Calculated properties

- ordered Ga₀.₇₅Al₀.₂₅Se₀.₅S₀.₅ in P3m1: DFT-r2SCAN (remark: doubtful: it includes the strain energy of another functional's geometry) energy of formation -0.8 eV per atom
- D019 Fe3Ga in P63/mmc, spins up-up-down: DFT-PBEsol mean distance to the nearest neighbour 2.471 Å
- AlCdCu₃Mg in P6₃mc: DFT-HSE06 theoretical band gap 0.0 eV
- ordered PtTiMo₀.₅W₀.₅S₆ in C2: r²SCAN+rVV10 theoretical band gap 0.0 eV
- PdSn4 in Ccce, +1% uniaxial strain along [100]: PET-MAD-S 1.6 (machine-learned potential) volume 24 Å³ per atom [measured: unstrained PdSn4 (Ccce): volume 23.55 Å³/atom (diffraction)]
- FeCo6Ga3 in P21/m: MACE-MPA-0 (machine-learned potential) lowest optical phonon at the zone centre (negative if imaginary) 93.51 cm⁻¹
- NbNi5Pd3 in Imm2: MACE-MPA-0 (machine-learned potential) shear modulus (Hill average) 79.42 GPa, Young's modulus (Hill average) 209.2 GPa, Poisson's ratio (Hill average) 0.317, longitudinal speed of sound in a polycrystal 5.487 km/s, transverse speed of sound in a polycrystal 2.838 km/s, elastic Debye temperature 400.2 K
- ordered W₀.₅Mo₀.₅SSe in P3m1: mBEEF (remark: doubtful: it includes the strain energy of another functional's geometry) energy of formation -0.7 eV per atom
- USi3 in Pm-3m: LDA+SOC density of states within about 0.2 eV of the Fermi level 0.871 states/eV per atom, mean Fermi velocity 3.756 10⁵ m/s
- Au₂MoNb₂ in I4/mmm: RPA@r²SCAN energy of formation -0.2 eV per atom
- cadmium nitride (Cd₃N₂) in P3̄m1: vdW-DF3-opt1 energy of formation 0.5 eV per atom [measured: Cd3N2 (Ia-3): formation enthalpy 162 kJ/mol (298 K)]
- CaMgNi4 in F-43m: r²SCAN-L density of states within about 0.2 eV of the Fermi level 1.098 states/eV per atom